Computed values

NiMg3O4 [Pm-3m, no. 221] (+3% strain along the [110] axis, no transverse cell relaxation) was studied in HSE06, where its net magnetization equals 0.00 μB/atom.
AlCo3 [Pm-3m, no. 221] was studied in HSE06, where its net magnetization equals 1.18 μB/atom.
IrBaF6 [R-3m, no. 166] was studied in SCAN, where its net magnetization equals 0.12 μB/atom.
Within HSE06, V4SiS8 [F-43m, no. 216] (in the V4SiSe8 lattice) is found to have a net magnetization of 0.31 μB/atom.
Within r2SCAN, Pt4VMnTi2 [Cmmm, no. 65] is found to have a net magnetization of 0.79 μB/atom.
Within AM05+U, MnTe [Cmc2_1, no. 36] (under biaxial strain of -2.4% in the (100) plane) is found to have a net magnetization of 0.00 μB/atom.
full-Heusler GaMnCo2 (+1.6% strain along the [110] axis, no transverse cell relaxation) was studied in LDA, where its net magnetization equals 1.02 μB/atom. In the lab, unstrained GaMnCo2 (L21 full Heusler (Cu2MnAl type), Fm-3m) shows a saturation moment per atom of 1.012 μB (magnetometry).
Within PBEsol+SOC, GaCo3Mg2 [R-3m, no. 166] (under biaxial strain of -1% in the (0001) plane) is found to have a net magnetization of 0.63 μB/atom.
In2MoNaF6 [Fm-3m, no. 225] was studied in HISS, where its net magnetization equals 0.30 μB/atom.
MnZnS2 [P-4m2] was studied in LDA, where its net magnetization equals 0.00 μB/atom.
Within PBEsol, Al2Fe3Si [P4/mmm, no. 123] (remark: doubtful: it relaxed to a cell whose proportions differ from the given one's by over 8%) is found to have a net magnetization of 0.15 μB/atom.
Within LDA, Mn2MgO3 [Immm, no. 71] (remark: not the ground state) is found to have a net magnetization of 1.64 μB/atom.
Within HSE06, Co2ZrSb2 [I4/mmm, no. 139] is found to have a net magnetization of 0.36 μB/atom.
Within OFR2, MoKCs2Br6 [Fm-3m, no. 225] (in the Cs2KMoCl6 lattice) is found to have a net magnetization of 0.30 μB/atom.
Within LDA, LaNiO2 [P4/mmm] (-0.8% biaxial strain in the (001) plane) is found to have a net magnetization of 0.00 μB/atom.
Within SOGGA, PuCl3 [P6_3/m, no. 176] is found to have a net magnetization of 1.25 μB/atom.